Calculated properties

With PBE+U, we obtain for WIrO4 [P-6m2] a DOS within ~0.2 eV of E_F of 0.957 states/eV per atom.
With DFT (PBEsol), we obtain for a freestanding sheet of InBiPBr (biaxial in-plane strain ε = +4%) a strain energy per atom of 18.72 meV/atom and a mean in-plane stress (σ_xx + σ_yy)/2 (negative in compression) of 2.109 N/m.
With MACE-MPA-0+D3(BJ) (machine-learned potential), we obtain for GaAl4As5 [Imm2] a lowest zone-centre optic mode frequency (negative when imaginary) of 68.04 cm-1.
Calculations on SrZn2 [P6/mmm] (at 3 GPa) with RPBE (remark: doubtful) yield a DOS within ~0.2 eV of E_F of 0.733 states/eV per atom.
Calculations on hexagonal YAlO3 with r2SCAN meta-GGA yield an average volume per atom of 12 Å^3/atom. Experiment gives it a volume of 12.34 Å³/atom (diffraction).
Calculations on LuYAl2O6 [P-3m1] with DFT (PBE) yield a heat of formation of -3.2 eV atom⁻¹.
With PBE0@PBE, we obtain for Ba2InSbSe5 [Cmc21] (+2.25% uniaxial strain along [001]) a calculated energy band gap of 2.1 eV. Experimentally, unstrained Ba2InSbSe5 (Cmc21) has a band gap of 1.92 eV (powder).
Calculations on HfZrSi2O8 [Amm2] with GLLB-SC yield a calculated energy band gap of 5.8 eV.
Calculations on Cd3HgTe4 [Pm] (+3% uniaxial strain along [010]) with HSE06@PBE yield a calculated smallest direct gap of 0.782 eV. In experiments on Cd0.75Hg0.25Te (alloy, F-43m), the optical gap is 1.15 eV (film, electrodeposited as x = 0.72, annealed at 300 C with Hg loss, optical absorption).
With DFT (PBE), we obtain for Sr2MnCoO6 [P4/mmm] (-0.5% (110) biaxial strain) an average volume per atom of 11 Å^3/atom.
Calculations on Mn2Ge2Se2TeS [Pm] with rVV10 (remark: not the ground state) yield a highest spin magnetic moment among all atomic sites of 4.301 μB.
With DFT (PBEsol), we obtain for wurtzite AlSb (Cmc21 symmetry before relaxation) a heat of formation of -0.1 eV atom⁻¹. As measured, AlSb (zincblende, F-43m) has a formation enthalpy of -50.2 kJ/mol (300 K).
With r2SCAN meta-GGA, we obtain for Hf3Ti5Si8 [Pmm2] a length of lattice vector a of 3.655 Å, a unit cell dimension b of 7.502 Å, a unit-cell parameter c of 9.244 Å, a crystallographic density D_x of 6.548 g/cc, an average nearest-neighbor distance of 2.607 Å and a shortest Hf–neighbor distance in the first coordination shell of 2.719 Å.
Calculations on Sn2SiGe3 [Cm] (+0.5% [010] uniaxial strain) with r2SCAN meta-GGA yield a calculated energy band gap of 0.0 eV.
With HSE06 hybrid DFT, we obtain for a freestanding sheet of SnGeS2Se2 (remark: doubtful) an ionization energy of 6.3 eV.
Calculations on Co2Pd [P4/mmm] (lattice fixed to that of Co2Cu) with WC yield a DOS within ~0.2 eV of E_F of 1.499 states/eV per atom, an average Fermi velocity of 2.665 10⁵ m/s, a DOS spin polarization near E_F of -78.25 % and a highest spin magnetic moment among all atomic sites of 1.794 μB.